DFT results

Within PBE, CsAgF3 perovskite in I4/mcm is found to have a lattice constant a of 6.583 Å, a lattice constant c of 8.748 Å, a density of 5.218 g/cm³, a mean distance to the nearest neighbour of 2.331 Å and a mean distance from Ag to its 4 nearest neighbours of 2.138 Å. Measurements on it find a = 6.489, c = 8.52 Å (powder, X-ray diffraction).

ZnPS3 in C2/m was studied in PBE+D3(BJ), where its lattice constant a equals 5.924 Å, its lattice constant b equals 10.26 Å and its lattice constant c equals 6.647 Å. Measurements on it find a = 5.958, b = 10.325, c = 6.765 Å (monoclinic layered, single crystal, single-crystal XRD, on the paper's own axes).

wurtzite cuprous iodide in #186 was studied in PBEsol, where its lattice constant a equals 4.181 Å and its lattice constant c equals 6.890 Å. Experiment gives CuI (P63mc) a = 4.31 Å (β (wurtzite), high-temperature phase, stable 402-440 C, high-temperature X-ray diffraction).

cubic YF$_{3}$ (yttrium(III) fluoride) in #221 was studied in r2SCAN, where its lattice constant a equals 4.350 Å, its density equals 2.944 g/cm³, its mean distance to the nearest neighbour equals 2.175 Å and its mean distance from Y to its 6 nearest neighbours equals 2.175 Å. As measured, YF3 (Pnma) has a density of 5.069 g/cm³.

Within PBEsol, the $\mathrm{Bi_{Sr}}$ defect in trigonal GaSrGeH in #156 (1 in every 9 substituted) is found to have a lattice constant a of 4.225 Å, a lattice constant c of 4.876 Å, a mean distance from the doped site to its 3 nearest neighbours of 2.539 Å and a change in volume per atom of 0.436 %.

V3Al in Pm-3n was studied in PBE, where its lattice constant a equals 4.808 Å. Measurements on it find a = 4.83 Å (X-ray powder diffraction).

hexagonal NbVSe$_{4}$ in #187 was studied in PBE+D3(BJ), where its lattice constant a equals 3.372 Å and its lattice constant c equals 12.00 Å.

cubic HgCdCs$_{2}$F$_{6}$ in #225 was studied in PBE, where its lattice constant a equals 9.217 Å.

The $\mathrm{Ge_{Si}}$ defect in trigonal ZnIr$_{2}$Si$_{2}$ in #164 (with 16.7% germanium) was studied in PBE, where its lattice constant a equals 4.081 Å, its lattice constant c equals 5.304 Å, its mean distance from the doped site to its 4 nearest neighbours equals 2.534 Å and its change in volume per atom equals 0.419 %.

Within r²SCAN+D3(BJ), TaWS3Se in P3m1 is found to have a lattice constant a of 3.279 Å and a lattice constant c of 12.44 Å.

Ni substituting for Co in Ir2CoAl in P-3m1 (1 in 8) was studied in PBE, where its lattice constant a equals 2.762 Å, its lattice constant c equals 8.250 Å, its mean distance from the doped site to its 12 nearest neighbours equals 2.691 Å and its change in volume per atom equals 0.024 %.

trigonal Ga$_{3}$AsSb$_{2}$ in #156 was studied in PBE, where its lattice constant a equals 4.294 Å and its lattice constant c equals 10.51 Å.

Within PBE, ilmenite TiFeO3 in R-3 is found to have a lattice constant a of 5.084 Å, a lattice constant c of 14.10 Å, a density of 4.790 g/cm³, a mean distance to the nearest neighbour of 1.935 Å and a mean distance from Fe to its 6 nearest neighbours of 2.111 Å. In the lab, it shows a = 5.088, c = 14.073 Å (ilmenite, 298 K) and a density of 4.7 g/cm³ (ilmenite).

ScInN2 in R-3m was studied in PBE, where its lattice constant a equals 3.286 Å and its lattice constant c equals 15.77 Å.

S substituting for N (next to 1 Al and 3 Ga) in Ga3AlN2P2 in P3m1 (25% S) was studied in PBEsol, where its lattice constant a equals 3.558 Å, its lattice constant c equals 11.93 Å, its mean distance from the doped site to its 4 nearest neighbours equals 2.370 Å and its change in volume per atom equals 7.680 %.

Within r2SCAN, the $\mathrm{Sn_{Sb}}$ defect in cubic ordered AlSb$_{0.25}$As$_{0.75}$ in #215 (1 in every 4 substituted) is found to have a lattice constant a of 5.809 Å, a mean distance from the doped site to its 4 nearest neighbours of 2.593 Å and a change in volume per atom of 0.209 %.